Calculated properties

compound & symmetry & functional & calculated band gap [eV] & experimental value \\
\hline
C26H30Cl2F2N4O2Pd & P-1 & HSE06 hybrid DFT & 3.90 & - \\
GeVI4 & C2/m & r2SCAN+U+rVV10 & 2.11 & - \\
monoclinic Sc$_4$TiO$_4$Se$_4$ & C2/m, no. 12 & HSE06 hybrid DFT & 0.64 & - \\
monoclinic Ag$_2$MnSb$_2$S$_6$ & C2/m, no. 12 & HSE06 hybrid DFT & 0.00 & - \\
orthorhombic C$_{17}$H$_{18}$OS$_2$ & Iba2, no. 45 & HSE06 hybrid DFT & 4.37 & - \\
monoclinic Bi$_4$O$_5$Br$_2$ & P2$_1$, no. 4 & HSE06 hybrid DFT & 3.68 & Bi4O5Br2 (monoclinic, P21): band gap 2.27 eV (powder, nanostructure, UV-Vis diffuse reflectance) \\
monoclinic CsKAgF$_6$ & C2, no. 5 & HSE06 hybrid DFT & 2.20 & - \\
orthorhombic Cs$_2$(NO$_2$)(NO$_3$) & Ima2, no. 46 & r2SCAN meta-GGA & 2.84 & - \\
orthorhombic Bi$_2$TeS$_5$ & Cmcm, no. 63 & HSE06 hybrid DFT & 0.67 & - \\
trigonal KBeAlH$_6$ & P312, no. 149 & HSE06 hybrid DFT & 3.66 & - \\
rhombohedral Na$_3$Cr$_3$GeSe$_8$ & R-3m, no. 166 & HSE06 hybrid DFT & 0.63 & - \\
monoclinic Ag$_3$(PF$_6$)Cl$_2$ & C2/m, no. 12 & HSE06 hybrid DFT & 3.64 & - \\
bismuthinite (Bi2S3) & Pnma & HSE06 hybrid DFT & 1.98 & band gap 1.3 eV (298 K) \\
orthorhombic MgVO(AsO$_4$) & P2$_1$2$_1$2$_1$, no. 19 & HSE06 hybrid DFT & 3.11 & - \\
rhombohedral CuZn$_2$GaSe$_4$ & R3m, no. 160 & HSE06 hybrid DFT & 0.00 & - \\
trigonal Sr$_3$Mn$_2$RuO$_9$ & P-3m1, no. 164 & r2SCAN+U & 0.00 & - \\